DFT results

At the GFN1-xTB (tight binding) level, silicon carbide (space group P3m1) (+1.5% biaxial strain in the (0001) plane) shows a calculated smallest direct gap of 2.265 eV. Measurements on unstrained SiC (3C, F-43m) find a smallest direct gap of 5.8 eV (X5v-X1c critical point transition, assigned with band calculation, reflectivity).
At the GW (G₀W₀@PBE) level, BN (space group F-43m) (-3% biaxial strain in the (110) plane) shows a calculated smallest direct gap of 10.79 eV. Measurements on BN (hexagonal (h-BN), P63/mmc) find a smallest direct gap of 6.4 eV (film, 300 K, photocurrent spectroscopy).